Calculated properties

PBE+D3(BJ) predicts that ordered CaCl1.5Br0.5 (space group #156) (remark: without LO-TO splitting) has a highest-frequency Γ mode without LO–TO splitting of 281 cm⁻¹.
PBE+D3(BJ) predicts that rock salt lanthanum phosphide (space group #225) (remark: without LO-TO splitting) has a highest-frequency Γ mode without LO–TO splitting of 182 cm⁻¹.
rev-vdW-DF2 gives hexagonal boron nitride (uniaxial [0001] strain of -1.6%) (remark: without LO-TO splitting) a highest-frequency Γ mode without LO–TO splitting of 1346 cm⁻¹. In experiments on unstrained BN (hexagonal, AA' stacking, P63/mmc), the highest zone-centre phonon is 1367 cm⁻¹ (infrared spectroscopy).
MACE-MPA-0 (machine-learned potential) gives HfW5N6 (space group #162) (remark: without LO-TO splitting) a highest-frequency Γ mode without LO–TO splitting of 601 cm⁻¹.
PBEsol gives ScInAl2Se6 (space group #146) (remark: without LO-TO splitting) a highest-frequency Γ mode without LO–TO splitting of 307 cm⁻¹.
PBEsol predicts that chalcopyrite zinc silicon arsenide (space group #122) (remark: without LO-TO splitting) has a highest-frequency Γ mode without LO–TO splitting of 390 cm⁻¹.
PET-MAD-S 1.6 (machine-learned potential) gives Sb2AlP2As (space group P3m1) (remark: without LO-TO splitting) a highest-frequency Γ mode without LO–TO splitting of 520 cm⁻¹.
PW91 gives a sheet of platinum disulfide (PtS2) (at the lattice parameters of PtSe2) (remark: without LO-TO splitting) a highest-frequency Γ mode without LO–TO splitting of 306 cm⁻¹.
PBEsol predicts that Ni2InSn (space group #225) (remark: without LO-TO splitting) has a highest-frequency Γ mode without LO–TO splitting of 159 cm⁻¹.
GFN1-xTB (tight binding) gives TiS2 (space group P63/mmc) (remark: doubtful: it relaxed to a cell whose proportions differ from the given one's by over 8%; without LO-TO splitting) a highest-frequency Γ mode without LO–TO splitting of 363 cm⁻¹.
PBEsol gives MgZn3O4 (space group Amm2) (-3.6% uniaxial strain along [010]) (remark: without LO-TO splitting) a highest-frequency Γ mode without LO–TO splitting of 553 cm⁻¹.
PBE predicts that LiScCoH5 (space group #129) (+3% (001) biaxial strain) (remark: without LO-TO splitting) has a highest-frequency Γ mode without LO–TO splitting of 1782 cm⁻¹.
PBE+D3 gives trigonal Se (space group P3221) (at 4 GPa) (remark: without LO-TO splitting) a highest-frequency Γ mode without LO–TO splitting of 204 cm⁻¹. Experimentally, Se (trigonal, P3121) at ambient pressure has a highest zone-centre phonon of 237 cm⁻¹ (A1 mode, Raman scattering).
PET-MAD-S 1.6+D3(BJ) (machine-learned potential) gives InAlSb2 (space group P-4m2) (+2.4% uniaxial strain along [001], other dimensions held) (remark: without LO-TO splitting) a highest-frequency Γ mode without LO–TO splitting of 308 cm⁻¹.
r2SCAN predicts that ordered Ga0.5Al0.5N (space group #156) (remark: without LO-TO splitting) has a highest-frequency Γ mode without LO–TO splitting of 723 cm⁻¹.
MACE-MPA-0 (machine-learned potential) predicts that Sr2PtO2S2 (space group #139) (remark: without LO-TO splitting) has a highest-frequency Γ mode without LO–TO splitting of 329 cm⁻¹.
MACE-MPA-0 (machine-learned potential) gives BeZn5S5Te (space group #156) (remark: without LO-TO splitting) a highest-frequency Γ mode without LO–TO splitting of 491 cm⁻¹.
PBEsol gives cubic rhenium trioxide (remark: without LO-TO splitting) a highest-frequency Γ mode without LO–TO splitting of 719 cm⁻¹.
PBEsol predicts that alpha-quartz GeO2 (space group P3221) (+3% biaxial strain in the (0001) plane, other dimensions held) (remark: without LO-TO splitting) has a highest-frequency Γ mode without LO–TO splitting of 908 cm⁻¹. Experiment gives unstrained GeO2 (P3121) a highest zone-centre phonon of 960 cm⁻¹ (Raman).
PBEsol predicts that aluminum tantalate (AlTaO4) (space group #65) (remark: without LO-TO splitting) has a highest-frequency Γ mode without LO–TO splitting of 841 cm⁻¹.
r2SCAN gives FeNiSi4 (space group #123) (remark: without LO-TO splitting) a highest-frequency Γ mode without LO–TO splitting of 404 cm⁻¹.
MACE-MPA-0+D3(BJ) (machine-learned potential) predicts that Rb2TaNbO6 (space group Pm) (remark: without LO-TO splitting) has a highest-frequency Γ mode without LO–TO splitting of 824 cm⁻¹.
PET-OMat-S (machine-learned potential) predicts that Ge3N2 (space group #160) (remark: without LO-TO splitting) has a highest-frequency Γ mode without LO–TO splitting of 519 cm⁻¹.
PBE+D3 gives trigonal tellurium (space group #152) (pressure: 2 GPa) (remark: without LO-TO splitting) a highest-frequency Γ mode without LO–TO splitting of 127 cm⁻¹. Experimentally, Te (P3221) at ambient pressure has a highest zone-centre phonon of 141 cm⁻¹ (Raman at room temperature).
SevenNet-l3i5 (machine-learned potential) predicts that Ge2Bi2Te5 (space group Cm) (remark: without LO-TO splitting) has a highest-frequency Γ mode without LO–TO splitting of 155 cm⁻¹.
PET-OMat-S (machine-learned potential) gives InGaAl4As6 (space group #156) (remark: without LO-TO splitting) a highest-frequency Γ mode without LO–TO splitting of 369 cm⁻¹.
PBEsol gives CaCl2-type calcium bromide (space group #58) (+2.4% (100) biaxial strain) (remark: without LO-TO splitting) a highest-frequency Γ mode without LO–TO splitting of 200 cm⁻¹.
PET-OMat-S (machine-learned potential) predicts that ordered Si0.5Ge0.5 (space group #164) (+2.4% (11-20) biaxial strain, out-of-plane dimension fixed) (remark: without LO-TO splitting) has a highest-frequency Γ mode without LO–TO splitting of 452 cm⁻¹. When Si0.5Ge0.5 (diamond-type random alloy, Fd-3m) is measured, the highest zone-centre phonon is 490 cm⁻¹ (film, 300 K, Raman scattering).
LDA gives a sheet of VTeSe (at the lattice parameters of NbTeSe) (remark: without LO-TO splitting) a highest-frequency Γ mode without LO–TO splitting of 313 cm⁻¹.
PET-OMat-S (machine-learned potential) predicts that Cs2Cu2Br5I (space group #42) (remark: without LO-TO splitting) has a highest-frequency Γ mode without LO–TO splitting of 275 cm⁻¹.
r2SCAN gives ordered Sn0.25Si0.25Ge0.5 (space group #115) (remark: without LO-TO splitting) a highest-frequency Γ mode without LO–TO splitting of 386 cm⁻¹.
PBEsol gives InGaO3 (space group #161) (+3% (0001) biaxial strain, out-of-plane dimension fixed) (remark: without LO-TO splitting) a highest-frequency Γ mode without LO–TO splitting of 572 cm⁻¹.